{"formula": "WSSe", "sg": "No. 187", "case": "biaxial ε_∥ = +0.5%, (0001) plane", "xc": "r2SCAN+D3(BJ)", "atomic volume [Å³ per atom]": 19.4}
{"formula": "Cr4Ta5", "sg": "No. 139", "xc": "SevenNet-0 (machine-learned potential)", "atomic volume [Å³ per atom]": 15.5}
{"formula": "ZnRb2GeSe4", "sg": "No. 132", "xc": "DFT-PBEsol", "atomic volume [Å³ per atom]": 26.2}
{"formula": "InCdSbSe", "sg": "No. 160", "xc": "WC", "atomic volume [Å³ per atom]": 31.9}
{"formula": "chalcopyrite SnZnAs2", "xc": "DFT-HSE06", "atomic volume [Å³ per atom]": 25.5, "expt.": "volume 25.04 Å³/atom (diffraction)"}
{"formula": "Hg2Sn4S3Te3", "sg": "No. 6", "case": "external pressure of 3 GPa", "xc": "PET-OMAD-S (machine-learned potential)", "atomic volume [Å³ per atom]": 26.9}
{"formula": "CuHS", "sg": "Aem2", "xc": "r2SCAN+D3(BJ)", "atomic volume [Å³ per atom]": 15.0}
{"formula": "Ba4CuAgAu2O8", "sg": "I4/mmm", "xc": "DFT-PBEsol", "atomic volume [Å³ per atom]": 17.2}
{"formula": "Pb3MgSe4", "sg": "No. 215", "xc": "PET-OMAD-S (machine-learned potential)", "atomic volume [Å³ per atom]": 35.4}
{"formula": "CoNi7", "sg": "No. 166", "xc": "DFT-HSE06", "remark": "doubtful", "atomic volume [Å³ per atom]": 11.3}
{"formula": "Pd3Ni3V2", "sg": "No. 69", "xc": "r2SCAN+rVV10", "atomic volume [Å³ per atom]": 12.8}
{"formula": "Au2SrBaS2H2", "sg": "No. 99", "xc": "PET-MAD-S 1.6 (machine-learned potential)", "atomic volume [Å³ per atom]": 19.7}
{"formula": "PtIrBa2O6", "sg": "No. 225", "xc": "DFT-r2SCAN", "atomic volume [Å³ per atom]": 13.5}
{"formula": "Te2O2SeS", "sg": "No. 6", "case": "biaxial ε_∥ = -2%, (001) plane", "xc": "r2SCAN+D3(BJ)", "atomic volume [Å³ per atom]": 19.2}
{"formula": "PdBaO3", "sg": "No. 194", "xc": "TPSS", "atomic volume [Å³ per atom]": 14.9}
{"formula": "Cu4Cr", "sg": "No. 87", "xc": "DFT-PBEsol", "atomic volume [Å³ per atom]": 11.8}